In experiments on GdFeO3 (Pnma), the highest zone-centre phonon is 640.5 cm⁻¹ (powder, 80 K, Raman). Calculations on orthorhombic GdFeO3 with r2SCAN meta-GGA (remark: without LO-TO splitting) yield an ω_max(Γ) of 626 cm-1.

With DFT-LDA, we obtain for KTP-type RbTiO(PO4) a C33 of 183 GPa, a C44 of 58.3 GPa and a C66 of 46.7 GPa.

Experimentally, CdSnAs2 (I-42d) has a band gap of 0.26 eV (chalcopyrite, 0 K). With BLYP, we obtain for chalcopyrite CdSnAs2 in I-42d a calculated Eg of 0.00 eV.

With HSE06 hybrid DFT, we obtain for CdCl2-type CoCl2 in No. 166 (remark: in its own antiferromagnetic order) a magnetization M of 0.00 μB per atom.

Experiment gives ZrSnS3 (Pnma) a highest zone-centre phonon of 331.5 cm⁻¹ (single crystal, 5 K, Raman). Calculations on ZrSnS3 in No. 62 with r2SCAN0 (remark: without LO-TO splitting) yield an ω_max(Γ) of 347 cm-1.

When CaCO3 (R-3c) is measured, the C33 is 83.1 GPa (calcite, single crystal, 298 K), the C44 is 32.69 GPa (calcite, single crystal, 300 K) and the C66 is 43.3 GPa (calcite, single crystal). With AM05, we obtain for calcite CaCO3 in No. 167 a C33 of 83.7 GPa, a C44 of 32.4 GPa and a C66 of 45.3 GPa.

Calculations on hcp Lu with SCAN yield a magnetization M of 0.36 μB per atom.

In the lab, Mg2Sn (Fm-3m) shows a = 6.77 Å (fluorite type). With vdW-DF3-opt2, we obtain for antifluorite Mg2Sn in No. 225 a unit cell dimension a of 6.767 Å.

Measurements on LaTe3 (Cmcm) find a = 4.404, c = 4.421 Å (single crystal, synchrotron X-ray diffraction, on the paper's own axes). Calculations on LaTe3 in No. 63 with PBE0 yield a unit cell dimension a of 4.429 Å, a unit-cell edge length b of 27.316 Å and a c-axis length of 4.394 Å.

In the lab, YCu2 (Imma) shows a = 4.308, b = 6.891, c = 7.303 Å (diffraction, on the paper's own axes). With vdW-DF2, we obtain for YCu2 in No. 74 a unit cell dimension a of 4.350 Å, a unit-cell edge length b of 7.266 Å and a c-axis length of 7.531 Å.

Experimentally, Ca2CuO3 (Immm) has a = 3.259, b = 3.779, c = 12.239 Å (diffraction, on the paper's own axes). With revPBE, we obtain for Ca2CuO3 in No. 71 a unit cell dimension a of 3.329 Å, a unit-cell edge length b of 3.862 Å and a c-axis length of 12.276 Å.

Experiment gives SnSe (Pnma) a refractive index of 3.9 (orthorhombic distorted rock salt, 300 K). With B3LYP, we obtain for α-SnSe in No. 62 (remark: of the electrons alone, at long wavelengths) a refractive index of 2.86 and a n_max − n_min of 0.382.

As measured, As2S3 (P21/c) has a volume of 23.38 Å³/atom (diffraction). With HSE06 hybrid DFT, we obtain for orpiment (As2S3) in P21/c (remark: it relaxed far from the starting structure) an average volume per atom of 28.9 Å^3/atom.

With HSEsol, we obtain for BaMnO3 in No. 186 a calculated min. direct gap of 3.99 eV.

In experiments on ThS (Fm-3m), a = 5.682 Å (face-centred cubic). Calculations on ThS in Fm-3m with r2SCAN+D4 yield a unit cell dimension a of 5.706 Å.

With rev-vdW-DF2, we obtain for spinel CdCr2S4 in Fd-3m a calculated min. direct gap of 0.73 eV.

Calculations on CrP4 in No. 15 with HSE06+D3 (remark: in its own antiferromagnetic order) yield a magnetization M of 0.00 μB per atom.

In the lab, ZrMo2 (Fd-3m) shows a formation enthalpy of -17.4 kJ/mol (powder, high-temperature direct synthesis calorimetry). With r2SCAN0, we obtain for ZrMo2 Laves phase a ΔHf of -0.12 eV/atom.

Measurements on FeSb2O4 (P42/mbc) find a highest zone-centre phonon of 709 cm⁻¹ (polarised Raman). Calculations on FeSb2O4 in P42/mbc with vdW-DF2 (remark: without LO-TO splitting) yield an ω_max(Γ) of 632 cm-1.

As measured, Zn2SiO4 (R-3) has a formation enthalpy of -391.9 kcal/mol (willemite, 298 K). Calculations on Zn2SiO4 in No. 148 with MS2 yield a ΔHf of -2.04 eV/atom.

Experimentally, VPt3 (I4/mmm) has a volume of 14.58 Å³/atom (diffraction). With vdW-DF2, we obtain for D022 VPt3 in I4/mmm an average volume per atom of 16.4 Å^3/atom.

As measured, Pb2V2O5(SeO3)2 (P-1) has a volume of 14.04 Å³/atom (293 K, diffraction). With r2SCAN+D3, we obtain for Pb2V2O5(SeO3)2 in No. 2 an average volume per atom of 13.9 Å^3/atom.

Calculations on δ′-LiAl3 in Pm-3m with PBE0 yield a C33 of 151 GPa, a C44 of 30.9 GPa and a C66 of 30.9 GPa.

In experiments on ZrSiO4 (I41/amd), the shear modulus is 109 GPa (zircon, single crystal, 298 K, isotropic average, nonmetamict), the Young's modulus is 172 GPa (zircon, approximate), the Poisson's ratio is 0.25 (zircon, 298 K), the C11 is 431.4 GPa (zircon, 293 K, resonant ultrasound spectroscopy), the C12 is 70.3 GPa (zircon, single crystal, nonmetamict) and the C13 is 149.5 GPa (ultrasonic pulse superposition and phase comparison). Calculations on ZrSiO4 in I41/amd with BLYP yield an aggregate shear modulus of 95.2 GPa, an E (polycrystalline average) of 245 GPa, a polycrystalline Poisson's ratio ν of 0.289, a C11 of 353 GPa, a C12 of 51.0 GPa and a C13 of 136 GPa.

With HSEsol, we obtain for A15 V3Ga in Pm-3n a spin magnetic moment of V of 1.65 μ_B.

With vdW-DF3-opt2, we obtain for K2Mn(SO4)2·2H2O in No. 2 a unit cell dimension a of 6.486 Å, a unit-cell edge length b of 7.258 Å, a c-axis length of 10.700 Å, an α of 72.65 deg, a β of 74.31 deg and a unit-cell parameter γ of 70.18 deg.

Calculations on Ni2MnGa in No. 225 with revPBE+D3 yield an average volume per atom of 11.7 Å^3/atom.

When Co2MnSn (Fm-3m) is measured, a = 5.991 Å (D0_3). Calculations on Heusler Co2MnSn with optB88-vdW yield a unit cell dimension a of 5.977 Å.

In the lab, GdAlO3 (Pnma) shows a bulk modulus of 203 GPa. Calculations on GdAlO3 perovskite with B3LYP yield a bulk modulus of 193 GPa.

With revTPSS, we obtain for bunsenite (NiO) (remark: in its own antiferromagnetic order) a magnetization M of 0.00 μB per atom.

In experiments on NiS (P63/mmc), the bulk modulus is 156 GPa (NiAs type, diamond-anvil powder XRD). Calculations on α-NiS in No. 194 with OFR2 yield a bulk modulus of 149 GPa.

With DFT-LDA, we obtain for Pb2MnO4 in No. 114 a spin magnetic moment of Mn of 2.20 μ_B.